DFT results

PET-MAD-S 1.6 (machine-learned potential) run on Al9NbTi2 (C2/m), (001) biaxial strain, ε = +1% finished: V/N = 16 Å³/atom
SG4 run on Y3Pd2Mg (P4/mmm) finished: V/N = 23 Å³/atom
HISS run on SnCu2Te3 (Imm2) finished: V/N = 29 Å³/atom
r2SCAN meta-GGA run on Pd2GdSi2 (I4/mmm), uniaxial [001] strain of -1.5% finished: V/N = 17 Å³/atom
PET-OMat-S (machine-learned potential) run on ZnCN2 (P6_3/mmc) finished: V/N = 11 Å³/atom; vs measured: ZnCN2 (I-42d): volume = 13.16 Å³/atom (293 K, diffraction)
HSE06 hybrid DFT run on α-V2Mg2O7 (P2_1/c), uniaxial [010] strain of -2% finished: V/N = 12 Å³/atom; vs measured: unstrained V2Mg2O7 (P21/c): volume = 11.74 Å³/atom (diffraction)
DFT-LDA run on NiUSb (P6_3/mmc) (remark: doubtful: this method may have relaxed the cell to another structure than the given one) finished: V/N = 18 Å³/atom
r2SCAN meta-GGA run on Cs2NiF5 (P4/mmm) finished: V/N = 21 Å³/atom
r2SCAN meta-GGA run on Cd3Hg2SSe4 (R3m) finished: V/N = 28 Å³/atom
MACE-MPA-0 (machine-learned potential) run on chalcopyrite AlCuSe2 finished: V/N = 22 Å³/atom; vs measured: volume = 21.54 Å³/atom (diffraction)
r2SCAN meta-GGA run on TiCdBaSe4 (P2_1/m) finished: V/N = 29 Å³/atom
r2SCAN meta-GGA run on Sn2CuNi8Bi (P3m1) finished: V/N = 13 Å³/atom
DFT (PBEsol) run on SnSi6C3Ge4 (Cm), uniaxial [100] strain of -0.75% finished: V/N = 16 Å³/atom
EAM (force field) run on Cu3Ti2 (P4/nmm), (001) biaxial strain, ε = +3.6% finished: V/N = 15 Å³/atom; vs measured: unstrained Cu3Ti2 (P4/nmm): volume = 13.67 Å³/atom (diffraction)
DFT (PBEsol) run on AlAgS2 (Ama2) finished: V/N = 21 Å³/atom; vs measured: AlAgS2 (P3m1): volume = 18.14 Å³/atom (diffraction)
r2SCAN meta-GGA run on Zr3O5 (C2/c) finished: V/N = 13 Å³/atom
r2SCAN meta-GGA run on WC-type WN finished: V/N = 10 Å³/atom; vs measured: volume = 10.23 Å³/atom (diffraction)
PET-MAD-S 1.6 (machine-learned potential) run on Rh12V3Zr (Im-3m) finished: V/N = 14 Å³/atom
HSE12 run on Pd4TiMg (Cmmm) finished: V/N = 15 Å³/atom
DFT-LDA run on SiH4 (I-43m), (111) biaxial strain, ε = -2.4% finished: V/N = 10 Å³/atom
PET-OMat-S (machine-learned potential) run on La2S2Te (Immm) finished: V/N = 36 Å³/atom
MACE-MPA-0 (machine-learned potential) run on PdNb (P2/m) finished: V/N = 16 Å³/atom
SevenNet-0 (machine-learned potential) run on Cd5S3Se2 (Cm) finished: V/N = 28 Å³/atom
PET-OMat-S (machine-learned potential) run on Ni3Ti-type Pt3Ti finished: V/N = 15 Å³/atom; vs measured: Pt3Ti (P-3m1): volume = 14.61 Å³/atom (diffraction)